First-principles data

1. orthorhombic ordered Mg<sub>0.125</sub>Cd<sub>0.875</sub>Te (space group #42), neutral missing Te atom (VTe) (site 1 of 4), supercell size: 32 atoms: DFT-LDA theoretical widest gap near the Fermi level 1.041 eV, theoretical gap between filled and empty levels 1.041 eV
2. monoclinic Y<sub>2</sub>CrMnO<sub>6</sub> (space group #14), neutral missing Y atom (VY), supercell size: 40 atoms: hybrid DFT (HSE06) (remark: not the ground state; doubtful: the result may owe much to the strain of another method's geometry) theoretical widest gap near the Fermi level 0.663 eV, theoretical gap between filled and empty levels 0.305 eV
3. ZnAl2O4 spinel (space group Fd-3m), Bi substituting for Al, 1 in 8: BEEF-vdW theoretical widest gap near the Fermi level 2.057 eV, theoretical gap between filled and empty levels 2.057 eV
4. orthorhombic Al<sub>2</sub>SiO<sub>5</sub> (space group #58), substitutional Te impurity at the Si site (TeSi), substitution level 1/4: DD-r²SCANH theoretical widest gap near the Fermi level 6.920 eV, theoretical gap between filled and empty levels 6.920 eV [expt.: undoped Al2SiO5 (andalusite, Pnnm): band gap 9.2 eV (300 K, normal-incidence specular reflectance)]
5. kesterite Cu2ZnGeS4 (space group I-4): HSE12 theoretical widest gap near the Fermi level 2.305 eV, theoretical gap between filled and empty levels 2.305 eV [expt.: band gap 2.25 eV (single crystal, spectroscopic ellipsometry at room temperature)]
6. Ge3P4 (space group P-43m), Si substituting for Ge, 1 in 24: DFT (r2SCAN) theoretical widest gap near the Fermi level 0.360 eV, theoretical gap between filled and empty levels 0.360 eV
7. wurtzite ZnTe, substitutional Fe impurity at the Zn site (FeZn), substitution level 1/18: hybrid DFT (HSE06) (remark: doubtful) theoretical widest gap near the Fermi level 1.378 eV [expt.: ZnTe (P63mc): band gap 2.3 eV (nanostructure, micro-photoluminescence of single nanowires at room temperature)]
8. rhombohedral CsK<sub>2</sub>Cu<sub>3</sub>Sb<sub>2</sub> (space group #166), neutral missing Cu atom (VCu), supercell size: 32 atoms: hybrid DFT (HSE06) theoretical widest gap near the Fermi level 0.984 eV, theoretical gap between filled and empty levels 0.000 eV